Calculated properties

tetragonal HfSb2 (P4/nmm, #129)
functional: linear response in PBEsol
electron-phonon coupling constant λ: 0.54

Zr2Ge (I4/mcm)
functional: GGA-PBEsol
crystallographic density Dx: 7.26 g/cm3
DOS at the Fermi level: 0.49 per eV per atom

hawleyite (CdS)
functional: r2SCAN meta-GGA
largest principal effective mass of holes: 0.88 m_0
vertical energy spacing from the valence band edge to the next band below: 0.00 eV
smallest vertical energy difference between the electron band and the next band near the CB edge: 5.00 eV
minimum splitting between the top two valence bands near the VBM: 0.00 eV
expt.: CdS (wurtzite, zincblende): hole mass = 0.8 m_e (300 K)

BaZnSb (P3m1)
functional: r2SCAN+rVV10
theoretical VBM–CBM gap: 0.00 eV

hexagonal CFO3RbSr (P-6m2, #187)
functional: DD-r2SCANH with spin-orbit coupling
theoretical VBM–CBM gap: 8.66 eV

NaAuBr4 (I4/mcm)
functional: r2SCAN+rVV10
E_f: -0.70 eV/atom

Li3TlCl6 (C2/m)
functional: r2SCAN+rVV10
crystallographic density Dx: 3.43 g/cm3
energy relative to competing phases: 24 meV/atom
atomisation energy per atom: 3.14 eV/atom

rhombohedral Cl3NaPb (R-3, #148)
functional: r2SCAN+rVV10
total magnetic moment per atom: 0.00 Bohr magnetons per atom

orthorhombic Ca2H7Re (Imm2, #44)
functional: r2SCAN meta-GGA
crystallographic density Dx: 4.32 g/cm3
energy relative to competing phases: -94 meV/atom
atomisation energy per atom: 3.34 eV/atom

tetragonal Cu2O2S (I-4, #82)
functional: r2SCAN meta-GGA
clamped-ion permittivity ε∞ computed with the r2SCAN functional: 5.55

trigonal ordered SiI0.5Cl0.5 (P3m1, #156)
functional: an independent-particle absorption spectrum (r2SCAN+rVV10, shifted to HSE06's gap)
birefringence (λ = 589 nm): 0.130
n(589 nm): 2.59
theoretical absorption onset relative to the band gap: 0.28 eV

tetragonal LiSn2 (I41/amd, #141)
functional: r2SCAN meta-GGA
total magnetic moment per atom: 0.00 Bohr magnetons per atom

TcRhSi2 (P21)
functional: r2SCAN meta-GGA
E_f: -0.66 eV/atom

triclinic Be2(BO3)(OH)·H2O (P1, #1)
functional: r2SCAN+rVV10
E_f: -2.16 eV/atom

monoclinic F4O12Te7 (C2/c, #15)
functional: r2SCAN+rVV10
remark: without LO-TO splitting
highest Γ-point phonon frequency: 796 cm^-1

hexagonal AgCNS (P63mc, #186)
functional: r2SCAN meta-GGA
optical dielectric constant: 3.35
lowest zone-center optical phonon frequency: 10 cm^-1
frequency of the highest optical mode at the Γ point (LO–TO splitting included): 2219 cm^-1

YRhB4 (Cmmm)
functional: PBEsol, at 300 K with vibrations
V(300 K) from PBEsol including phonons: 10.09 A^3/atom

tetragonal CdHgPt2 (P4/mmm, #123)
functional: r2SCAN with the coupling to phonons
r2SCAN Sommerfeld coefficient: 3.04 mJ/(mol K²)

orthorhombic BaO (Cmcm, #63)
functional: r2SCAN, averaged at 300 K
average hole effective mass: 2.00 m_0

orthorhombic Se4SnSrZn (Ama2, #40)
functional: an optimally tuned hybrid (PBE-based, with a spin-orbit correction)
theoretical band gap indirectness (E_dir − Eg) from the optimally tuned hybrid: 0.25 eV

tetragonal CaCs2H4 (I4/mmm, #139), temperature: 600, bands: hse06, doping: 20
functional: Boltzmann transport with scattering in proportion to the density of states (r2SCAN's bands fitted to HSE06's, with spin-orbit coupling)
S (n-type, 10²⁰ cm⁻³, 600 K, τ ∝ 1/DOS): -238 μV/K
Seebeck coefficient at 600 K and a hole concentration of 10²⁰ cm⁻³ (scattering rate proportional to the DOS): 282 μV/K

orthorhombic BaO5Ti2 (Pnma, #62)
functional: r2SCAN+rVV10
E_f: -3.45 eV/atom

hexagonal BScSi (P-6m2, #187)
functional: PBEsol, quasi-harmonic to first order
αL (directional mean, 300 K, PBEsol): 8.7 ×10⁻⁶ K⁻¹
average linear thermal expansion coefficient from 300 to 1000 K calculated with PBEsol: 10.3 ×10⁻⁶ K⁻¹
average Grüneisen parameter at 300 K (PBEsol): 1.47

Hg3Nb3O9Se (I-42d)
functional: r2SCAN meta-GGA
E_f: -2.01 eV/atom

tetragonal AuCsO (I4/mmm, #139)
functional: r2SCAN meta-GGA
E_f: -0.95 eV/atom

monoclinic O3Rb2Te (P21/c, #14), temperature: 300
functional: Boltzmann equation in r2SCAN
⟨Γ/ω⟩ (phonon BTE, r2SCAN, 300 K): 11.8 %

SiCl2 (Pnma)
functional: r2SCAN meta-GGA
theoretical Kane parameter Ep for the transition across the lowest direct bandgap: 2.28 eV

monoclinic Cu2Hf3Se8Tl2 (C2/m, #12)
functional: r2SCAN+rVV10
total magnetic moment per atom: 0.00 Bohr magnetons per atom

HgIn2Te4 (I-42m)
functional: r2SCAN+rVV10
mean atomic volume: 35.0 A^3/atom
expt.: HgIn2Te4 (I-4): volume = 33.81 Å³/atom (diffraction)

rhombohedral Cd2Ni3S2 (R-3m, #166)
functional: r2SCAN meta-GGA
total magnetic moment per atom: 0.00 Bohr magnetons per atom

cubic Ho2O7Zr2 (Fd-3m, #227)
functional: GW (G0W0 from r2SCAN)
remark: 4f levels left out
theoretical VBM–CBM gap: 4.73 eV

monoclinic N2O4
functional: the Bethe-Salpeter equation (on r2SCAN's bands)
lowest singlet exciton binding energy from the Bethe–Salpeter equation: 3.510 eV
ΔEST: 500.4 meV